First-principles data

At the r²SCAN+rVV10 level, La3GeTe2 in Fddd shows a density of 6.27 g/cm³, an energy above competing phases of -21 meV/atom, a cohesive energy of 5.28 eV/atom and a states at Fermi level of 0.37 per eV per atom.

According to r2SCAN, Co5Ni2Pt5 in P21/m has a volume of 13 Å³ per atom.

At the r²SCANh level, Ag3SBr in C2 (no spin) shows a theoretical least direct gap of 1.66 eV and a density of 6.55 g/cm³.

At the r²SCAN+D4 level, TaMoTe4 in Pmn21 shows a shear modulus of 21 GPa and a Young's modulus of 54 GPa.

At the r2SCAN level, Ni2ZnGa (331) in Fm-3m (spin-restricted) shows a surface energy of 1.7 J/m².

At the r2SCAN level, the (01-11) surface of Ni3Zn2Ge4 in P-3m1 (no spin) shows a work function of 4.7 eV.

According to r²SCAN+rVV10, Zn5In4Ga4S17 (211) in I-4 (remark: may be polar) has a surface energy of 0.7 J/m².

According to r²SCAN+rVV10, ordered In0.5Ga0.5S in Pmn21 has a density of 4.69 g/cm³, an energy above competing phases of 47 meV/atom and a cohesive energy of 3.64 eV/atom.

At the r2SCAN level, FeSi15H14 in P3 shows a net magnetic moment of 0.0 μB per atom.

At the r²SCAN+U level, CsNi3FeO8 in R-3m shows a net magnetic moment of 0.0 μB per atom.

At the r2SCAN level, Mg9PdSi10P20 in I-4 shows a bulk modulus of 80 GPa.

According to r²SCAN+U+rVV10, Ni6NbMo2SbO17 in R3 has a shear modulus of 48 GPa and a Young's modulus of 122 GPa.

At the r²SCAN+rVV10 level, Zr14NbAg2Hg2Sn in P42/m shows a net magnetic moment of 0.0 μB per atom.

According to r²SCAN+rVV10, AgMgBeAlTe4 in Pc has a formation energy of -0.6 eV per atom.

At the PET-MAD, on structures that it relaxed and DFT didn't level, Co8Ni13B6Sb2 (111) in Fm-3m (remark: on the Co side of (111), O next to Co, H to B and Co) shows a barrier to splitting gaseous H2O by a learned potential, which relaxed the structures of 0.04 eV, a barrier to splitting adsorbed H2O by a learned potential, which relaxed the structures of 0.95 eV, a transition-state energy for splitting H2O by a learned potential, which relaxed the structures of 0.04 eV and an energy of H2O's fragments side by side by a learned potential, which relaxed the structures of -0.50 eV.

At the r2SCAN level, CoNi2Pt2 in R-3m shows a largest atomic moment of 2.06 μB, a magnetisation of 0.70 T, a size of the spin polarisation at Fermi level of 66 % and a lead of parallel spins over the best other order of 6 meV per magnetic atom.

According to r²SCAN+rVV10, GaC5NH5I3 in P-1 has a net magnetic moment of 0.0 μB per atom.

At the PET-OMat, on slabs that it relaxed and DFT didn't level, CsAuUSe3 in Cmcm shows a mean surface energy of the equilibrium shape, from slabs that a learned potential alone relaxed of 0.22 J/m², a share of the equilibrium shape on its main form of face, from slabs that a learned potential alone relaxed of 39 %, a flatness of the equilibrium shape, from slabs that a learned potential alone relaxed of 2.37, an elongation of the equilibrium shape, from slabs that a learned potential alone relaxed of 1.08 and a sphericity of the equilibrium shape, from slabs that a learned potential alone relaxed of 0.80.

At the r2SCAN level, Zr3Pt4As4 in P-43m shows a net magnetic moment of 0.0 μB per atom.

According to a learned potential, on slabs that it relaxed and DFT didn't, ZrTiN2 in Fd-3m has a mean surface energy of the equilibrium shape, from slabs that a learned potential relaxed and DFT didn't of 1.82 J/m², a share of the equilibrium shape on its main form of face, from slabs that a learned potential relaxed and DFT didn't of 100 %, a flatness of the equilibrium shape, from slabs that a learned potential relaxed and DFT didn't of 1, an elongation of the equilibrium shape, from slabs that a learned potential relaxed and DFT didn't of 1 and a sphericity of the equilibrium shape, from slabs that a learned potential relaxed and DFT didn't of 0.81.

At the HSE06 level, Bi2Si4O11 in P2/c shows a theoretical band gap of 5.2 eV.

According to an estimate of Ce³⁺'s light (PBEsol ΔSCF and a learned potential's force constants), SrCa2Al2N4 in C2 has an estimated Stokes shift of Ce³⁺ of 0.26 eV and an estimated width of each of Ce³⁺'s two emission bands at 300 K of 214 meV.

According to r2SCAN, HfPt7Cu in P312 has a bulk modulus of 243 GPa.

At the r2SCAN level, Rh3Nb4O14 in P42/mnm shows a density of 6.33 g/cm³, an energy above competing phases of 43 meV/atom, a cohesive energy of 6.08 eV/atom and a states at Fermi level of 0.07 per eV per atom.